Calculated properties

The (010) face of ordered In0.25Ga0.75P (space group Cm, no. 8) (t_film = 9.8 Å) was studied in PBE+D3(BJ) (remark: doubtful: it includes the strain energy of another functional's geometry), where its surface energy equals 0.93 J m-2.
The (100) face of CuLiBr2 (space group Pmn21, no. 31) (t_film = 8.0 Å) was studied in PBE, where its ionization energy equals 5.11 eV.
As_Si (site 1 of 5) in W3GeSi5 (space group Cm, no. 8) (1 in every 15 substituted) was studied in PBE, where its density of states within about 0.4 eV of the Fermi energy equals 0.184 states/eV per atom.
Bi_Ca in ordered Sr0.5Ca0.5TiO3 (space group I-42m, no. 121) (1 in every 4 substituted) was studied in r2SCAN+D3(BJ) (remark: doubtful), where its net spin magnetization integrated over the cell equals 0.474 μ_B and its largest on-site spin moment equals 0.046 μ_B.
Sb_Ga⁰ in CuPt-ordered In0.5Ga0.5Sb (cell size N_atoms = 28) was studied in PBEsol, where its computed gap between the highest occupied and lowest unoccupied levels equals 0.189 eV.
In experiments on MnCuAs (P4/nmm), a = 3.82, c = 6.318 Å (film, X-ray diffraction). Within PBEsol, MnCuAs (space group P4/nmm, no. 129) (remark: not the ground state) is found to have an a-axis length of 3.576 angstrom, a c-axis lattice parameter of 6.355 angstrom, a mass density of 7.905 g cm⁻³, an average nearest-neighbor distance of 2.435 angstrom and a minimum distance between any two atoms of 2.395 angstrom.
An atomically thin sheet of BiSbSe3 (space group R3m, no. 160) (1-layer slab) was studied in r2SCAN (remark: doubtful), where its ionization energy equals 5.81 eV.
GaAlN2 (space group Cm) was studied in PET-OMAD-S (machine-learned potential), where its enthalpy of formation equals -1.05 eV/atom.
The (001) face of IrNa4O4 (space group I4/m, no. 87) (t_film = 4.7 Å) was studied in PBEsol, where its work function equals 3.11 eV.
Measurements on bulk Sb2Se3 (orthorhombic, Pnma) find a smallest direct gap of 1.17 eV (298 K). An atomically thin sheet of Sb2Se3 (space group Pnma, no. 62) (1-layer slab) was studied in LDA, where its computed minimum vertical band gap equals 0.821 eV.
Within PET-OMAD-S (machine-learned potential), AlIn3AsSb3 (space group Amm2) is found to have a longitudinal wave speed c_L in a polycrystal of 3.698 km/s, a v_t (polycrystal) of 2.014 km/s and a Debye temperature from elastic constants of 211.9 K.
N_C (site 2 of 7) in SnSi6C7 (space group R3m, no. 160) (with 14.3% nitrogen) was studied in PBE, where its computed gap between the highest occupied and lowest unoccupied levels equals 0.000 eV.
Within WC, NbTa2N3 (space group R32, no. 155) (remark: doubtful: it includes the strain energy of another functional's geometry) is found to have an alloy formation enthalpy from the P-6m2 parent compounds TaN and NbN of -2.745 meV atom⁻¹.
Within PET-OMat-S (machine-learned potential), ZrHf2CN2 (space group Pm, no. 6) is found to have an enthalpy of formation of -1.57 eV/atom.
A (100)-oriented film of RuP (around 8 Å in thickness) was studied in PBEsol, where its a-axis length equals 3.112 angstrom, its unit-cell edge length b equals 6.151 angstrom, its average nearest-neighbor distance equals 2.315 angstrom and its height difference Δz between the highest and lowest atoms equals 7.356 angstrom.
Zr_Hf in cubic Laves phase Zn2Hf (1 in every 8 substituted) was studied in LDA (remark: doubtful), where its density of states within about 0.4 eV of the Fermi energy equals 0.915 states/eV per atom.